Computed values

Formula, Symmetry, System, experiment, Functional, Remark, Result
wurtzite AlN, -, -, "band gap = 6.3 eV (wurtzite, 298 K)", HSE06@PBE, -, theoretical band gap 5.73 eV
β-Ga2Se3, -, -2.25% (001) biaxial strain, -, PBEsol, -, "energy relative to the unstrained cell 7.371 meV/atom; mean in-plane stress, positive in tension -2.103 GPa"
ZrTi4N5, I4/m, -2.4% uniaxial strain along [100], -, PET-MAD-S 1.6 (machine-learned potential), -, "energy relative to the unstrained cell 8.469 meV/atom; uniaxial stress, positive in tension -11.23 GPa"
InSnTe2, "P4/mmm, No. 123", -0.5% (001) biaxial strain, -, r2SCAN, -, strain normal to the (001) plane 0.471 %
TiTaCN, R3m, -, -, PBEsol, -, density of states within about 0.2 eV of the Fermi level 0.326 states/eV per atom; mean Fermi velocity 6.807 10⁵ m/s
TlNbSn2, "P6_3mc, No. 186", -, -, PET-MAD-S 1.6 (machine-learned potential), -, formation energy 0.31 eV/atom
WN2, "Fd-3m, No. 227", uniaxially strained by +1.5% along [001], -, PBE, -, mean electron effective mass 0.15 m_e
α-NaAlO2, "R-3m, No. 166", uniaxially strained by +1% along [1-100], -, PBE, -, static dielectric constant 9.0
trirutile-type Al2TeO6, -, -, -, HSE06@PBE, -, theoretical smallest direct gap 3.583 eV
Au, "Fm-3m, No. 225", -, volume = 16.96 Å³/atom (diffraction), SevenNet-l3i5 (machine-learned potential), -, volume 18.1 Å³/atom
BaPbTi2O6, "Amm2, No. 38", -, -, PBE, -, theoretical band gap 2.48 eV
Ge9Si, "I-4m2, No. 119", under +2.4% shear between [001] and [100], -, HSE06, "doubtful: the step to a band edge, which was taken from another method's bands, may not hold here", theoretical smallest direct gap 0.848 eV
calcite CaCO3, "R-3c, No. 167", -, -, HSE06@PBE, -, theoretical smallest direct gap 7.414 eV
SbVTe4, "P-6m2, No. 187", -, -, LDA, -, density of states within about 0.2 eV of the Fermi level 0.661 states/eV per atom; spin polarisation near the Fermi level -23.91 %; largest spin moment on one atom 0.724 μB
cinnabar-type CdTe, -, -, CdTe (F-43m): bulk modulus = 42.4 GPa, r2SCAN, -, bulk modulus 45 GPa
TlNbO3, Pbcm, -, -, PBEsol, doubtful, mean electron effective mass 1.25 m_e
Al4TeSe2S, "P3m1, No. 156", -, -, LDA, -, volume 24.5 Å³/atom
Ta4ZrN5, "P-6m2, No. 187", -, -, PBEsol, -, formation energy -1.40 eV/atom
Ga8Te2Se3S3, "P3m1, No. 156", -, -, PBE+D4, doubtful: it includes the strain energy of another functional's geometry, formation energy -0.50 eV/atom
WC-type NbN, "P-6m2, No. 187", "(0001)-plane biaxial strain: +2%, cell clamped out of plane", -, PET-MAD-S 1.6 (machine-learned potential), without LO-TO splitting, highest zone-center phonon frequency 495 cm-1
Al4PSb2As, "Pmm2, No. 25", P = 8 GPa, -, PBEsol, -, volume 22.9 Å³/atom
AlBNAs, "P-6m2, No. 187", -, -, PBE+D3(BJ), -, bulk modulus 79 GPa
ScIn3C3, P63/mmc, -, -, PBE, -, density 6.403 g/cm³; mean distance to the nearest neighbour 2.291 Å; lattice constant a 3.678 Å; lattice constant c 18.83 Å; mean distance from the In site to its first shell of neighbours 2.293 Å
Cs2Pb2Br3Cl3, R-3m, +2% biaxial strain in the (0001) plane, -, SevenNet-0 (machine-learned potential), -, volume 41.1 Å³/atom